Calculated properties

crystal & space group & system & theory & remark & result & lab value \\
\hline
rock-salt BaO & Fm-3m & - & DD-r2SCANH & - & calculated maximum bandgap in the neighbourhood of the Fermi energy 4.154 eV; calculated HOMO-LUMO gap 4.154 eV & band gap 4.2 eV (single crystal) \\
tetragonal RhPt₅Pd₄ & P4/mmm & (110) face, t_film = 7.8 Å & vdW-DF-C09 & - & calculated band-gap energy 0.00 eV & - \\
orthorhombic Ge₃Si & Pmm2 & indium replacing germanium (next to 4 Ge), substituted fraction x = 1/24 & GGA-PBEsol & - & substitutional energy 0.68 eV & - \\
hexagonal Sc₂CS & P6₃/mmc & (112̄0) face, t_film = 5.1 Å & GGA-PBEsol & - & CBM depth below vacuum 3.51 eV & - \\
orthorhombic Mg₆Si₃Ge & Amm2 & - & DFT-LDA & - & calculated band-gap energy 0.00 eV & - \\
tetragonal ZrGe₂N₄ & I4̄2d & - & PET-MAD-S 1.6 (machine-learned potential) & - & highest Γ-point phonon frequency of the simulation cell 816.5 cm⁻¹ & - \\
In4P3As & P3m1 & - & r2SCAN meta-GGA & - & lattice constant a 4.204 Å; lattice constant c 13.81 Å & - \\
hexagonal Ni₂Mo₃O₈ & P6₃mc & bismuth replacing nickel (6-fold site), substituted fraction x = 1/4 & HISS & doubtful: the cells may differ in a second way, such as a distortion that only some of them made, so their differences needn't come from the stated change & calculated maximum bandgap in the neighbourhood of the Fermi energy 0.876 eV; calculated HOMO-LUMO gap 0.520 eV; highest spin magnetic moment among all atomic sites 1.751 μ_B & undoped Ni2Mo3O8 (polar hexagonal A2Mo3O8 (kamiokite type), P63mc): band gap 1.7 eV (single crystal, optical transmittance) \\